DFT results

* TlAlTiO4 (Imm2): HSE06 hybrid DFT computed minimum direct band gap 4.59 eV
* strontium niobium oxynitride (Ima2): HSE06 hybrid DFT computed minimum direct band gap 2.64 eV [observed: SrNbO2N (perovskite, I4/mcm): band gap = 1.8 eV (powder, UV-vis diffuse reflectance spectroscopy)]
* CsInO2 (I-42d): HSE06 hybrid DFT computed minimum direct band gap 3.37 eV
* Cs$_2$NaGaP$_2$ (Ibam): HSE06 hybrid DFT computed minimum direct band gap 2.21 eV
* Hg$_3$(SO$_4$)S$_2$ (R3m): HSE06 hybrid DFT computed minimum direct band gap 3.90 eV
* zinc cyanamide (P3$_1$21): HSE06 hybrid DFT computed minimum direct band gap 4.65 eV
* KCuSe (P6$_3$/mmc): r2SCAN meta-GGA computed minimum direct band gap 0.61 eV
* lithium zinc antimonide (F$\bar{4}$3m): r2SCAN meta-GGA computed minimum direct band gap 1.23 eV
* nickel(II) fluoride (R$\bar{3}$m): r2SCAN+U computed minimum direct band gap 5.13 eV [observed: NiF2 (P42/mnm): band gap = 9.0 eV]
* half-Heusler HfPtSn: HSE06 hybrid DFT computed minimum direct band gap 2.46 eV
* Sr$_2$SnB$_6$S$_{12}$ (Cc): HSE06 hybrid DFT computed minimum direct band gap 2.71 eV, computed energy gap including spin-orbit interaction 2.70 eV
* AgGaGeSe$_4$ (I$\bar{4}$): r2SCAN meta-GGA computed minimum direct band gap 1.78 eV [observed: Ag0.5Ga0.5Ge0.5Se2 (alloy, I-42d): band gap = 1.85 eV (optical absorption)]
* ordered In$_{0.5}$Al$_{0.5}$Sb (R3m): HSE06 hybrid DFT computed minimum direct band gap 1.17 eV
* lithium sodium sulfate (I$\bar{4}$): r2SCAN meta-GGA computed minimum direct band gap 7.12 eV
* sodium hexafluoroarsenate (R3): HSE06 hybrid DFT computed minimum direct band gap 8.34 eV
* LaAg(IO3)4 (Cc): HSE06 hybrid DFT computed minimum direct band gap 3.99 eV
* ZrV$_2$O$_6$Cl$_2$ (P$\bar{3}$m1): HSE06 hybrid DFT computed minimum direct band gap 3.88 eV
* copper(I) tetrabromoaluminate (P$\bar{4}$2c): HSE06 hybrid DFT computed minimum direct band gap 4.00 eV [observed: optical gap = 4.39 eV (powder, diffuse reflectance onset)]
* Li$_5$AsSe$_4$Br$_2$ (Amm2): HSE06 hybrid DFT computed minimum direct band gap 2.31 eV, density 3.57 g/cm³, formation energy ΔE$_{cp}$ relative to the most competing phases 16 meV atom⁻¹
* CaMn$_2$As$_2$ (I4/mmm): r2SCAN meta-GGA computed minimum direct band gap 0.87 eV
* CdAl$_2$SnSb$_4$ (I$\bar{4}$2m): HSE06 hybrid DFT computed minimum direct band gap 1.15 eV
* lithium niobate-type zinc metagermanate: HSE06 hybrid DFT computed minimum direct band gap 3.68 eV
* YScS$_3$ (Cmcm): HSE06 hybrid DFT computed minimum direct band gap 1.79 eV
* ScAl$_2$Se$_3$Br$_2$ (P$\bar{3}$m1): r2SCAN+D4 computed minimum direct band gap 2.14 eV
* LaO6SbSn (P312): HSE06 hybrid DFT computed minimum direct band gap 5.18 eV
* SiBrCl (P21/m): HSE06 hybrid DFT computed minimum direct band gap 2.76 eV
* WTeO$_5$ (Cc): HSE06 hybrid DFT computed minimum direct band gap 3.56 eV
* cesium tungstate (Pnma): HSE06 hybrid DFT computed minimum direct band gap 6.40 eV
* Hg$_5$Sn$_2$F$_{12}$ (P$\bar{1}$): HSE06 hybrid DFT computed minimum direct band gap 2.90 eV
* In$_2$GaAlO$_6$ (P$\bar{6}$m2): r2SCAN meta-GGA computed minimum direct band gap 2.82 eV
* cubic perovskite potassium calcium chloride: HSE06 hybrid DFT computed minimum direct band gap 6.44 eV
* boron monosulfide (Pnnm): HSE06 hybrid DFT computed minimum direct band gap 3.18 eV